At the HSE06 level, 1T-HfS2 (space group P-3m1) (-1% biaxial strain in the (0001) plane) shows a computed smallest direct gap of 2.664 eV.
At the SevenNet-0 (machine-learned potential) level, Sc2GaAlO6 (space group R3) shows an elastic constant C44 of 87.61 GPa, a Poisson's ratio (Hill average) of 0.314, a longitudinal speed of sound in a polycrystal of 8.366 km/s, a transverse speed of sound in a polycrystal of 4.353 km/s and an elastic Debye temperature of 659.4 K.
At the SevenNet-l3i5 (machine-learned potential) level, ilmenite-type sodium niobate (space group R-3) shows a volume of 13.5 Å³ per atom. When NaNbO3 (R-3) is measured, the volume is 12.83 Å³/atom (diffraction).
According to HSE06, ScHf2TaO8 (space group I-4) has a computed smallest direct gap of 5.505 eV.
According to HSE06, titanium dioxide (space group P42/nmc) (lattice parameters set to HfO2 values) has a computed smallest direct gap of 3.602 eV. Experimentally, unstrained TiO2 (anatase, I41/amd) has a smallest direct gap of 3.98 eV (experiment quoted from earlier work).
At the MACE-MPA-0+D3(BJ) (machine-learned potential) level, MgMnTe2 (space group P-4m2) (uniaxial [001] strain of +2.4%) shows a volume of 32.4 Å³ per atom.
According to PET-OMat-S (machine-learned potential), InGa2As2Sb (space group I-4m2) (+1.2% shear strain between [110] and [001]) (remark: without LO-TO splitting) has a highest zone-center phonon frequency of 226 cm⁻¹.
According to PET-MAD-S 1.6 (machine-learned potential), TaTiIr4 (space group F-43m) has a formation energy of -0.36 eV per atom.
At the GFN1-xTB (tight binding) level, an atomically thin sheet of W2MoS4Se2 (isotropic in-plane strain of +4%) shows a hole mass (harmonic mean over directions) of 0.951 m_e, an energy relative to the unstrained cell of 34.70 meV/atom and a mean in-plane stress, positive in tension of 4.230 N/m.
At the PBEsol level, BC2N (space group P2221) (-2.4% biaxial strain parallel to (010)) shows a lattice constant a of 3.496 Å, a lattice constant b of 3.661 Å, a lattice constant c of 3.501 Å, a density of 3.620 g/cm³, a mean distance to the nearest neighbour of 1.526 Å and a shortest distance from N to its first shell of neighbours of 1.524 Å.
According to PBE, La2MoSbS2 (space group P-4m2) has a volume of 24.9 Å³ per atom.
At the PBE level, AlInO3 (space group R-3c) shows a mean electron effective mass of 0.27 electron masses.